Calculated properties

formula, space group, system, measured, method, remark, result
ordered Ge₁.₅Sn₁.₅N₄, Pm, -, -, GGA-PBEsol, -, volume 14.4 Å³/atom
Mo₄W₂C₃Si₃, P321, -, -, SevenNet-0 (machine-learned potential), -, bulk modulus 247 GPa
TiMoSe4, P-6m2, "Ta substituting for Mo, 1 in 4", -, r²SCAN+D3(BJ), -, lattice constant a 3.413 Å; lattice constant c 12.76 Å; mean distance from the doped site to its 6 nearest neighbours 2.574 Å; change in volume per atom 1.016 %
epsilon-Ti2N, P42/mnm, "neutral H interstitial, 24-atom cell", -, GGA-PBEsol, -, density of states within about 0.4 eV of the Fermi level 0.474 states/eV per atom
SrPtAs, P63/mmc, "(11-20) surface, 4.2 Å film", -, DFT-LDA, -, mean distance to the nearest neighbour 2.586 Å; distance between the film's outermost nuclei 3.052 Å; shortest distance between two atoms 2.379 Å
LaCuOS (100), P4/nmm, 6.0 Å film, -, GGA-PBE, -, ionization potential 3.64 eV
TiAl3-type TaGa₃ (100), -, 9.5 Å film, -, GGA-PBE, doubtful: it includes the strain energy of another functional's geometry, surface energy 1.36 J/m2
ordered In₀.₅Al₀.₅P₀.₅As₀.₅, P3m1, -, -, DFT-LDA, -, calculated widest gap near the Fermi level 0.569 eV; calculated gap between filled and empty levels 0.569 eV
TiMo₃CN₃, P3m1, "W on the Mo site (site 1 of 3), 8.33% W", -, r2SCAN meta-GGA, -, lattice constant a 2.878 Å; lattice constant c 11.32 Å; mean distance from the doped site to its 6 nearest neighbours 2.120 Å; change in volume per atom 0.312 %
Ba₂YNbO₆ (110), Fm3̄m, 11.9 Å film, "bulk Ba2YNbO6 (Fm-3m): band gap = 3.8 eV (powder, diffuse reflectance)", WC, -, calculated smallest direct gap 2.844 eV
FeNiB2, -, "(010) film, about 9 Å thick (on the ordered crystal's own axes)", -, GGA-PBE, -, density of states within about 0.2 eV of the Fermi level 0.457 states/eV per atom
SrF₂, -, "(111)-oriented slab, about 10 Å thick", -, revPBE+D3(BJ), -, calculated smallest direct gap 7.115 eV
ordered Ge₀.₂₅Si₀.₇₅O₂, C2, "Sb on the Si site (site 1 of 2), 1 in 12", -, GGA-PBE, doubtful: it includes the strain energy of another functional's geometry, substitution energy 6.32 eV
Ga₂NP (112̄0), P3m1, 3.5 Å film, -, PBEsol+D3(BJ), -, electron affinity 3.17 eV
HfZrTiGeO₈, I4̄, "neutral interstitial F atom, 24-atom cell", -, r2SCAN meta-GGA, -, calculated widest gap near the Fermi level 3.022 eV; calculated gap between filled and empty levels 0.295 eV
CdHgSe2, P-4m2, "Al substituting for Hg, under +0.5% of biaxial strain in the (001) plane, 12.5% Al", -, GGA-PBE, -, lattice constant a 4.435 Å; lattice constant c 6.140 Å; mean distance from the doped site to its 4 nearest neighbours 2.462 Å; change in volume per atom -0.668 %
SiO2, -, "(0001) film, about 7 Å thick, with Se for the outermost O", -, HSE06@PBE, -, electron affinity 3.63 eV
ordered Hf₀.₇₅Ti₀.₂₅O₂, Fmm2, "La on the Hf site (8-fold site), 1 in 6", -, vdW-DF-cx, -, largest spin moment on one atom 0.186 μB
WP₂ (110), C2/m, 11.6 Å film, -, GGA-PBEsol, -, surface energy 1.60 J/m2
SrCuNiAs₂, I4̄m2, -, -, PET-OMat-S (machine-learned potential), -, shear modulus (Hill average) 34.63 GPa; Young's modulus (Hill average) 89.56 GPa; elastic constant C11 146.7 GPa; elastic constant C12 32.11 GPa; elastic constant C13 51.34 GPa; elastic constant C33 93.72 GPa
ordered Cd₀.₄Zn₀.₆Se₀.₄Te₀.₆, R3m, -, -, MACE-MPA-0 (machine-learned potential), -, elastic constant C44 14.74 GPa
GaSb, -, "(110)-oriented slab, about 11 Å thick", -, PBE0@PBE, -, ionization potential 5.14 eV
ordered GeSe₀.₇₅Te₀.₂₅, Cmc2₁, "two-dimensional (2D) nanosheet, 1 layer", -, rev-vdW-DF2, -, electron affinity 3.58 eV
RuCo₅ (001), P2/m, 6.2 Å film, -, PET-OMat-S (machine-learned potential), -, surface energy 2.20 J/m2